Computed values

Calculations on La3AsO3 (space group C2/m, #12) (T = 600 K) with r2SCAN meta-GGA yield a lattice thermal conductivity of 1.5 W/m-K, an isotopically pure lattice thermal conductivity of 1.5 W/m-K, a κph with boundary scattering for 100 nm grains of 1.3 W/m-K, a thermal diffusivity due to phonons of 0.77 mm²/s, a volumetric heat capacity at constant volume of 1.90 MJ/(m³ K) and a heat-capacity-weighted phonon–phonon linewidth in per cent of frequency of 6.6.
Calculations on CaRuO4 (space group Pbcn, #60) (T = 300 K) with r2SCAN meta-GGA yield a lattice thermal conductivity of 2.5 W/m-K, an isotopically pure lattice thermal conductivity of 2.5 W/m-K, a κph with boundary scattering for 100 nm grains of 2.2 W/m-K, a thermal diffusivity due to phonons of 1.0 mm²/s, a volumetric heat capacity at constant volume of 2.41 MJ/(m³ K) and a heat-capacity-weighted phonon–phonon linewidth in per cent of frequency of 3.5.
Experiment gives Er2SiO5 (C2/c) a thermal conductivity of 2.7 W/(m K) (polycrystal, 295 K, approximate measured value quoted from Tian 2016) and a thermal conductivity of 1.3 W/(m K) (polycrystal, 295 K, hot disk). Calculations on X1-Er2SiO5 (T = 300 K) with r2SCAN meta-GGA yield a κ_lat (a axis) of 2.2 W/m-K, a b-axis lattice thermal conductivity of 3.1 W/m-K and a κph ∥ c of 3.3 W/m-K.
Calculations on Mg3N2 (space group P63/mmc, #194) (T = 600 K) with r2SCAN meta-GGA yield a κ_lat (a axis) of 5.0 W/m-K, a b-axis lattice thermal conductivity of 5.0 W/m-K and a κph ∥ c of 7.1 W/m-K.